Simulation summary

We ran PBEsol on cation-codoped polar orthorhombic HfO₂ containing Mg (6.25% of cation sites) and Ta (12.5% of cation sites) (stress-free, one quasi-random Hf26Ta4Mg2O64 cell) (remark: not checked against measurements) and found that its lattice parameter a is 5.217 angstrom, its b-axis length is 4.992 angstrom and its unit-cell parameter c is 5.027 angstrom.

When layered hexagonal (held flat) Al0.75Sc0.25N with Ga on 8.33% of the cation sites (clamped to the wurtzite phase's (0001) plane at +1% biaxial strain, one quasi-random Al32Sc12Ga4N48 cell) is calculated with PBEsol (remark: not checked against measurements), the lattice parameter a is 3.261 angstrom and the unit-cell parameter c is 4.448 angstrom.

We ran LDA on polar orthorhombic (Pca21) Hf0.5Zr0.5O2 with Tm on 18.8% of the cation sites and compensating vacancies on 4.69% of the O sites (stress-free, one quasi-random Hf13Zr13Tm6O61 cell) (remark: not checked against measurements; the polar phase is strongly distorted) and found that its lattice parameter a is 5.183 angstrom, its b-axis length is 5.043 angstrom and its unit-cell parameter c is 5.081 angstrom.

We ran r2SCAN on (Ca, Zr)-codoped w-GaN with Ca on 8.33% and Zr on 8.33% of cation sites ((0001) film at -2% biaxial strain, one quasi-random Ga40Ca4Zr4N48 cell) (remark: not checked against measurements) and found that its lattice parameter a is 3.208 angstrom and its unit-cell parameter c is 5.314 angstrom.

Measurements on Zr2InC (P63/mmc) find a = 3.34, c = 14.91 Å (MAX phase). We ran r2SCAN on Zr₂InC MAX phase and found that its lattice parameter a is 3.363 angstrom and its c-axis length is 15.037 angstrom.

As measured, MgAu (Pm-3m) has a = 3.266 Å (CsCl type (B2)). We ran PBEsol on B2 MgAu in Pm-3m and found that its lattice parameter a is 3.2582 angstrom.

When Hf₀.₅Zr₀.₅O₂:In (Pca2₁, 18.8% cation-site substitution, 4.69% of O sites vacant for charge balance) (stress-free, one quasi-random Hf13Zr13In6O61 cell) is calculated with r2SCAN (remark: not checked against measurements; the polar phase is strongly distorted; a more distorted form of the stress-free polar phase is lower), the lattice parameter a is 5.221 angstrom, the b-axis length is 5.094 angstrom and the unit-cell parameter c is 5.106 angstrom.

We ran r2SCAN+rVV10 on zinc blende AlN with Be on 12.5% of the cation sites and Si on 12.5% of the cation sites (stress-free, one quasi-random Al36Be6Si6N48 cell) (remark: not checked against measurements) and found that its lattice parameter a is 4.295 angstrom.

When ZrO₂:Sr (Pca2₁, 3.12% cation-site substitution, 1.56% of O sites vacant for charge balance) ((001) film at -1% biaxial strain, one quasi-random Zr31SrO63 cell) is calculated with LDA (remark: not checked against measurements), the lattice parameter a is 5.170 angstrom, the b-axis length is 4.971 angstrom and the unit-cell parameter c is 5.090 angstrom.

When wurtzite Al0.75Sc0.25N with Zr on 6.25% of the cation sites and compensating vacancies on 2.08% of the cation sites ((0001) film at -2% biaxial strain, one quasi-random Al32Sc12Zr3N48 cell) is calculated with LDA (remark: not checked against measurements), the lattice parameter a is 3.195 angstrom and the unit-cell parameter c is 4.981 angstrom.

We ran PBEsol on Hf₀.₅Zr₀.₅O₂:Ba (Pca2₁, 3.12% cation-site substitution, 1.56% of O sites vacant for charge balance) ((111) film at +1% biaxial strain, one quasi-random Zr16Hf15BaO63 cell) (remark: not checked against measurements) and found that its lattice parameter a is 5.284 angstrom, its b-axis length is 5.060 angstrom and its unit-cell parameter c is 5.097 angstrom.

When In-doped rutile TiO₂ with 2 In replacing Ti and 2 interstitial H per 8 formula units (lowest arrangement found, stress-free, space group Ima2, the ideal rutile cell's axes a ≤ b) is calculated with PBEsol (remark: not checked against measurements), the lattice parameter a is 4.723 angstrom, the cell length b is 4.723 angstrom, the c-axis length is 3.049 angstrom, the cell volume divided by the number of formula units is 33.96 Å³ and the maximum absolute deviation of the lattice angles α, β, γ from 90° is 3.2 deg.

We ran r2SCAN+rVV10 on perovskite BaZrO3 with 4 Ca for Ba in 8 formula units (one quasi-random cell, stress-free, space group Pm, pseudocubic axes a ≤ b ≤ c) (remark: not checked against measurements) and found that its lattice parameter a is 4.105 angstrom, its cell length b is 4.107 angstrom, its c-axis length is 4.114 angstrom and its cell volume divided by the number of formula units is 69.36 Å³.

Measurements on TaPt2 (Cmcm) find a = 8.403, b = 4.785, c = 4.744 Å (diffraction, on the paper's own axes). We ran r2SCAN on TaPt₂ in Cmcm, no. 63 (axes c < b < a) and found that its lattice parameter a is 8.435 angstrom, its b-axis length is 4.811 angstrom and its c-axis length is 4.770 angstrom.

When Y-substituted wurtzite Al₀.₇₅Sc₀.₂₅N (16.7% cation-site substitution) ((0001) film at -3% biaxial strain, one quasi-random Al28Sc12Y8N48 cell) is calculated with LDA (remark: not checked against measurements), the lattice parameter a is 3.235 angstrom and the unit-cell parameter c is 5.179 angstrom.

In the lab, C (Fd-3m) at ambient pressure shows a = 3.567 Å (323 K, diffraction). We ran PBEsol on C in Fd3̄m, no. 227 (under a constant hydrostatic tension of 2 GPa) and found that its lattice parameter a is 3.560 angstrom.

When zinc blende Al0.75Sc0.25N with Ca on 12.5% of the cation sites and compensating vacancies on 4.17% of the N sites (stress-free, one quasi-random Al30Sc12Ca6N46 cell) is calculated with r2SCAN (remark: not checked against measurements), the lattice parameter a is 4.593 angstrom.

When HfO₂:Zr in the polar orthorhombic phase at 50% cation substitution, the dopants filling adjacent (100) cation planes in turn (stress-free, Hf16Zr16O64 cell) is calculated with PBEsol, the lattice parameter a is 5.243 angstrom, the b-axis length is 5.034 angstrom and the unit-cell parameter c is 5.056 angstrom.

When rutile-phase TiO₂ ((101) film at 0% biaxial strain, space group P42/mnm, the ideal rutile cell's axes) is calculated with r2SCAN+rVV10 (remark: not checked against measurements), the lattice parameter a is 4.584 angstrom, the cell length b is 4.584 angstrom, the c-axis length is 2.951 angstrom and the cell volume divided by the number of formula units is 31.00 Å³.

We ran PBEsol on Li2RhIn in F-43m and found that its lattice parameter a is 6.227 angstrom.

We ran PBEsol on rs-Al₀.₇₅Sc₀.₂₅N with 18.8% Ge and 6.25% charge-compensating vacancies on the cation sites (stress-free, one quasi-random Al24Sc12Ge9N48 cell) (remark: not checked against measurements) and found that its lattice parameter a is 4.206 angstrom.

We ran PBEsol on polar orthorhombic (Pca21) ZrO2 with Cd on 3.12% of the cation sites and compensating vacancies on 1.56% of the O sites (stress-free, one quasi-random Zr31CdO63 cell) (remark: not checked against measurements) and found that its lattice parameter a is 5.257 angstrom, its b-axis length is 5.051 angstrom and its unit-cell parameter c is 5.089 angstrom.

Experimentally, KHg2 (Imma) has a = 5.16, b = 8.1, c = 8.77 Å (diffraction, on the paper's own axes). We ran r2SCAN on KHg₂ in Imma, no. 74 (axes a < b < c) and found that its lattice parameter a is 5.221 angstrom, its b-axis length is 7.981 angstrom and its c-axis length is 9.092 angstrom.

When perovskite BaTiO₃ with 2 La substituting for Ba and 1 Ba vacancy per 8 formula units (lowest arrangement found, stress-free, space group Cm, pseudocubic axes a ≤ b ≤ c) is calculated with LDA (remark: not checked against measurements), the lattice parameter a is 3.898 angstrom, the cell length b is 3.900 angstrom, the c-axis length is 3.900 angstrom, the cell volume divided by the number of formula units is 59.29 Å³ and the average bond angle at the anions bridging octahedra is 172.2 deg.